Experimentally, ZnSiAs2 (I-42d) has a band gap of 1.7 eV. HSE03 predicts that chalcopyrite ZnSiAs2 (I-42d) has a theoretical VBM–CBM gap of 1.61 eV. GGA-PBE gives a (100)-oriented surface of β-Ga2O3 (C2/m) (11.9 Å thick) (remark: doubtful: it includes the strain energy of another functional's geometry) a γ_surf of 0.42 J m⁻². r2SCAN meta-GGA gives LaTiGe2 (Cmcm) a mean density of states in a window of roughly ±0.2 eV centred on EF of 0.605 states/eV per atom. GGA-PBE predicts that a (100)-oriented surface of ZrOSe (P4/nmm) (3.6 Å thick) has an E_vac − E_CBM of 4.34 eV. PET-OMat-S (machine-learned potential) gives a (110)-oriented surface of AuCuAl4 (Cmme) (4.4 Å thick) a γ_surf of 0.87 J m⁻². MACE-MPA-0 (machine-learned potential) predicts that Ti substituting for Sc (site 1 of 2) in Sc2InAlN4 (P2/m) (under -0.5% of biaxial strain in the (001) plane (on the ordered crystal's own axes), 1 in 8) has a ΔE_sub of 0.40 eV. GGA-PBEsol gives O incorporated on the C sublattice (site 2 of 3) in Ti8C5 (R-3m) (1 out of 10) a mean density of states in a window of roughly ±0.4 eV centred on EF of 0.461 states/eV per atom. GGA-PBE gives the neutral Ta vacancy in Li2TaNbO6 (R3) (supercell size: 40 atoms, reference: pure elements) (remark: doubtful: it includes the strain energy of another functional's geometry) a defect formation energy of 17.73 eV. WC gives CsCl-type YCu a mean density of states in a window of roughly ±0.4 eV centred on EF of 0.726 states/eV per atom. GGA-PBEsol predicts that TiSnSi2O8 (P3m1) has a density of 2.264 g cm⁻³, an avg. NN distance rNN of 1.655 angstrom, an a-axis length of 5.669 angstrom, a length of lattice vector c of 9.242 angstrom, an average nearest-neighbor distance around Si (CN = 4) of 1.620 angstrom and an average nearest-neighbor distance around Sn (CN = 4) of 1.897 angstrom. Measurements on Pt (Fm-3m) find a mean surface energy of 2.28 J/m² (at the melting point). GGA-PBE gives a (111)-oriented surface of Pt (Fm-3m) (6.8 Å thick) (remark: doubtful: it includes the strain energy of another functional's geometry) a γ_surf of 1.44 J m⁻². GGA-PBE predicts that S incorporated on the N sublattice (next to 4 Mo and 2 Nb) in NbMoN2 (Imm2) (with 25% sulfur) has a mean density of states in a window of roughly ±0.4 eV centred on EF of 0.306 states/eV per atom. revTPSS predicts that Ca3CTe (Pm-3m) (remark: doubtful: it includes the strain energy of another functional's geometry) has an E_form of -0.64 eV per atom. Measurements on bulk Ba2YNbO6 (Fm-3m) find a band gap of 3.8 eV (powder, diffuse reflectance). GGA-PBE gives a (110)-oriented surface of cubic double perovskite Ba2YNbO6 (9.0 Å thick) a theoretical VBM–CBM gap of 2.34 eV. GGA-PBE predicts that the neutral In vacancy (site 2 of 2) in Sc4In3N7 (C2/m) (supercell size: 42 atoms, reference: pure elements) has a defect formation energy of 3.87 eV. rVV10 predicts that SrZrIn6 (P4/mmm) has an E_form of -0.24 eV per atom. r2SCAN meta-GGA gives a (001)-oriented surface of Hf2ZrC3 (Immm) (19.5 Å thick) a mean density of states in a window of roughly ±0.2 eV centred on EF of 0.242 states/eV per atom. MACE-MPA-0+D3(BJ) (machine-learned potential) gives La4SeSO12 (C2) a transverse sound velocity vt of the polycrystalline aggregate of 2.673 km/s and a Debye temperature derived from elastic moduli of 370.9 K. As measured, bulk SiO2 (P42/mnm) has an optical gap of 8.75 eV (single crystal, 290 K, optical absorption threshold). HSE06@PBE predicts that a (110)-oriented surface of stishovite (SiO2) (P42/mnm) (9.0 Å thick) has a theoretical VBM–CBM gap of 5.51 eV. r2SCAN meta-GGA predicts that a neutral Ge antisite on the S site in a sheet of GeS (S-rich limit, 32-atom supercell) has a defect formation energy of 3.00 eV. rev-vdW-DF2 predicts that As incorporated on the Te sublattice (next to 3 Ge and 3 Sc) in ScGe2SbTe5 (P3m1) (1 out of 20) has an a-axis length of 4.188 angstrom, a length of lattice vector c of 17.01 angstrom, a mean dopant-site bond length (CN = 6) of 2.827 angstrom and an atomic volume change ΔΩ/Ω0 of -1.484 %. GGA-PBE predicts that MnNiTi2O6 (R3) has an a-axis length of 5.097 angstrom and a length of lattice vector c of 14.03 angstrom. As measured, SnSSe (alloy, P-3m1) has a band gap of 1.59 eV (nanostructure, diffuse reflectance). HSE06@PBE predicts that SnSSe (P63mc) has a theoretical VBM–CBM gap of 1.26 eV. GGA-PBEsol gives a (11-20)-oriented surface of GaBAsSb (R3m) (5.8 Å thick) a γ_surf of 0.87 J m⁻². PBE+D3(BJ) predicts that the neutral Sn vacancy in SnPtS2Se2 (P2/m) (calculated in a cell of 24 atoms) (remark: doubtful: the moment doesn't fit the electron count, so bands are partly filled on this k-mesh) has a total spin magnetic moment of the cell of 0.962 μ_B and a largest atomic spin magnetic moment of 0.116 μ_B. PBEsol+D3 gives a sheet of In4Te2SeS (Cm) (2 layers) (remark: doubtful) an ionization energy of 5.08 eV. GGA-PBEsol gives Ga3AsP2O12 (C2) a cell volume per atom of 13.3 Å3/atom. r2SCAN meta-GGA predicts that the (10-10) surface of Fe2P-type Pt2Ge (P-62m) (5.9 Å film) (remark: doubtful: it includes the strain energy of another functional's geometry) has a γ_surf of 1.49 J m⁻². GGA-PBE gives a neutral W antisite on the Hf site (6-fold site) in HfWN2 (P3) (supercell size: 36 atoms, reference: pure elements) a defect formation energy of 4.40 eV. GGA-PBE gives Ba2TiMnSb4 (I-4m2) (remark: doubtful) a cell volume per atom of 30.8 Å3/atom. GGA-PBE predicts that InGaPSb (P3m1) has a mean density of states in a window of roughly ±0.2 eV centred on EF of 0.164 states/eV per atom and a mean magnitude of the group velocity on the Fermi surface of 3.603 10⁵ m/s. GGA-PBEsol predicts that a (10-10)-oriented surface of MnSb (P63/mmc) (6.9 Å thick) has a γ_surf of 1.03 J m⁻².